Within PBEsol, the orthorhombic W3Ag (010) surface [No. 65] (t_film = 4.4 Å) is found to have a ⟨dNN⟩ of 2.599 Å, a slab thickness d between the centres of the outermost atoms of 2.474 Å and a shortest interatomic distance of 2.465 Å.
Ba2SrCl6 [P-62m] was studied in MACE-MPA-0 (machine-learned potential), where its formation energy from the elements equals -2.63 eV/atom.
The (110) surface of NiFe [P4/mmm] (6.9 Å film) was studied in PBEsol, where its electronic density of states near the Fermi level (within about 0.2 eV) equals 1.218 states/eV per atom, its spin polarization ratio near the Fermi energy equals -67.32 % and its highest spin magnetic moment among all atomic sites equals 2.891 μ_B.
Within MACE-MPA-0 (machine-learned potential), Pt replacing Ru (Pt_{Ru}) in tetragonal RuCuAl4 [No. 129] (substituted fraction x = 1/4) is found to have an energy of substitution of -1.53 eV.
Within RPBE, a neutral H interstitial defect (H_{i}) in cubic ZnTe [No. 216] (32-atom supercell) (remark: doubtful) is found to have a M_tot per cell of 0.282 μ_B and a highest spin magnetic moment among all atomic sites of 0.113 μ_B.
the trigonal HgZnTe2 (11-20) surface [No. 156] (t_film = 4.4 Å) was studied in RPBE+D3(BJ), where its ionization energy equals 5.32 eV.
Within PBE, the tetragonal SrMgScCd (110) surface [No. 99] (t_film = 7.8 Å) is found to have an electronic density of states near the Fermi level (within about 0.2 eV) of 1.195 states/eV per atom.
Within LDA, a neutral W-on-Se antisite (site 4 of 4) in WMoSe4 [C2/m] (24-atom cell, from the pure elements) (remark: doubtful: it includes the strain energy of another functional's geometry) is found to have a ΔEf of 6.03 eV.
Within PBE, the rhombohedral CoCuSi4 (11-20) surface [No. 166] (t_film = 7.8 Å) is found to have a ⟨dNN⟩ of 2.325 Å, a slab thickness d between the centres of the outermost atoms of 6.120 Å and a shortest interatomic distance of 2.260 Å.
PdCdHgAl [Pm] was studied in PBEsol, where its theoretical density equals 10.07 g/cm3, its ⟨dNN⟩ equals 2.639 Å, its length of lattice vector a equals 6.655 Å, its unit-cell parameter b equals 3.234 Å, its cell parameter along the c axis equals 6.873 Å and its conventional unit-cell parameter β equals 95.56 deg.
Within PBEsol, post-perovskite CaIrO3 is found to have an electronic density of states near the Fermi level (within about 0.4 eV) of 0.503 states/eV per atom and a spin polarization ratio near the Fermi energy of -5.25 %.
Within PBE, the orthorhombic SnSiO4 (110) surface [No. 20] (t_film = 15.8 Å) is found to have a conduction band minimum below the vacuum level of 5.70 eV.
Within PBE+D3(BJ), Hf substituting for Nb in KNbCl6 [P21] (1 in 4) (remark: doubtful) is found to have a M_tot per cell of 0.498 μ_B and a highest spin magnetic moment among all atomic sites of 0.064 μ_B.
the trigonal GeSi3C3Sn (11-20) surface [No. 156] (t_film = 6.8 Å) was studied in r2SCAN, where its conduction band minimum below the vacuum level equals 4.33 eV.
Within PBE+D3(BJ), orthorhombic NbMoS4 [No. 59] (remark: doubtful) is found to have an electronic density of states near the Fermi level (within about 0.4 eV) of 0.448 states/eV per atom.
An ultrathin sheet of monoclinic HfPtS2Se2 [No. 6] (1L nanosheet) was studied in PBE+D3(BJ) (remark: doubtful), where its conduction band minimum below the vacuum level equals 4.72 eV.
the tetragonal YPt2Si2 (100) surface [No. 129] (t_film = 6.3 Å) was studied in rev-vdW-DF2, where its calculated energy band gap equals 0.00 eV. In the lab, bulk YPt2Si2 (P4/nmm) shows a band gap of 0 eV (a metal, no gap).
Within HSE06, rhombohedral Al6C3N2 [No. 166] is found to have a calculated ε(lowest unoccupied) − ε(highest occupied) of 0.241 eV.
the trigonal InTiAs2 (11-20) surface [No. 156] (t_film = 6.3 Å) was studied in PBEsol, where its net magnetic moment μ equals 0.08 μ_B/atom.
Within PBEsol, triclinic TiMoAl6 [No. 2] is found to have an electronic density of states near the Fermi level (within about 0.4 eV) of 0.329 states/eV per atom.
An ultrathin sheet of monoclinic HfTaTe4 [No. 10] (2L) was studied in r2SCAN+rVV10, where its cleavage energy Ecl equals 0.37 J m-2.
Within revPBE+D3, the (11-20) surface of InGa2Sb3 [P3m1] (8.8 Å film) is found to have an ionization energy of 4.36 eV.
Mg replacing Sr (Mg_{Sr}) in calcite-type SrCO3 [No. 167] (substituted fraction x = 1/8) was studied in HSE06@PBE, where its calculated largest gap near EF equals 6.325 eV and its calculated ε(lowest unoccupied) − ε(highest occupied) equals 6.325 eV.
Within PBE, tetragonal Ca2MgPbGe2 [No. 115] is found to have a theoretical density of 4.442 g/cm3, a ⟨dNN⟩ of 3.008 Å, an avg. distance from Mg to its 4 NNs of 2.966 Å and an avg. distance from Pb to its 4 NNs of 3.090 Å.
the CaAl2Si2-type BaCd2As2 (10-11) surface (t_film = 3.5 Å) was studied in PBE, where its conduction band minimum below the vacuum level equals 3.03 eV.
Within r2SCAN+D3(BJ), an ultrathin sheet of rhombohedral Sb2Te3 [No. 166] (1L nanosheet) is found to have a calculated energy band gap of 0.92 eV. In the lab, bulk Sb2Te3 (layered quintuple-layer structure, R-3m) shows a band gap of 0.2 eV (scanning tunneling spectroscopy).
Within PBE, cubic Pb4TeS3 [No. 221] (remark: doubtful: the cell and its end members may not have kept one structure) is found to have a PbS–PbTe mixing energy (Fm-3m endmembers as reference) of 72.77 meV/atom.
Within r2SCAN, the trigonal Sn2GeSeTe2 (11-20) surface [No. 156] (t_film = 8.5 Å) is found to have a calculated energy band gap of 0.92 eV.
Within PBEsol, the (11-20) surface of NiAs-type PtSb [P63/mmc] (10.6 Å film) is found to have a calculated energy band gap of 0.00 eV. Measurements on bulk PtSb (B8_1, P63/mmc) find a band gap of 0 eV (a metal, no gap).
Mo replacing Nb (Mo_{Nb}) in orthorhombic TiNbAl6 [No. 65] (substituted fraction x = 1/4) was studied in SevenNet-l3i5 (machine-learned potential), where its energy of substitution equals 0.19 eV.
Within SevenNet-0 (machine-learned potential), H replacing O (H_{O}) in t-ZrO2 (substituted fraction x = 1/16) is found to have an energy of substitution of 4.68 eV.
Within WC, cubic NaBaPbReO6 [No. 216] (remark: doubtful) is found to have a directionally averaged hole effective mass (harmonic mean) of 1.996 m0.